DFT results

- Ta4Nb3 [P6/mmm, No. 191], biaxial ε∥ = -2.4%, (0001) plane: HSE average volume per atom 17.9 Å3/atom
- MgCdSi2P4 [I-4, No. 82]: MS-B86bl average volume per atom 21.3 Å3/atom
- AlSe [R3m, No. 160]: PBEsol+D3(BJ) average volume per atom 23.4 Å3/atom
- Li4PbSb2 [R-3m, No. 166]: SCAN+rVV10 (remark: doubtful: the cell isn't fully relaxed) average volume per atom 22.1 Å3/atom
- B2NP [Pmn2_1, No. 31]: LDA average volume per atom 8.4 Å3/atom
- In4AlP4Bi [Imm2, No. 44]: GGA-PBEsol average volume per atom 26.4 Å3/atom
- GaAlO2 [R-3m, No. 166], uniaxially strained by -2.4% along [1-100]: mBEEF average volume per atom 10.2 Å3/atom
- CsLiCdF6 [P312, No. 149]: LDA average volume per atom 16.4 Å3/atom
- BAl4As4Sb [Imm2]: LDA average volume per atom 21.5 Å3/atom
- Rb2InH5 [I4mm]: HISS average volume per atom 20.4 Å3/atom
- Cd2HgS2Se [P1, No. 1]: GGA-PBEsol average volume per atom 22.6 Å3/atom
- Ni5Al2 [R-3m, No. 166]: r²SCAN average volume per atom 11.2 Å3/atom
- In3NPAs [Imm2, No. 44]: LDA average volume per atom 21.7 Å3/atom
- Nb3In [Pm-3n, No. 223]: HSE average volume per atom 18.5 Å3/atom [expt.: volume 18.64 Å³/atom (diffraction)]
- Mg2AgAlS4 [I-42m]: r²SCAN average volume per atom 22.0 Å3/atom
- LaPtZn [P-6m2, No. 187]: WC average volume per atom 21.7 Å3/atom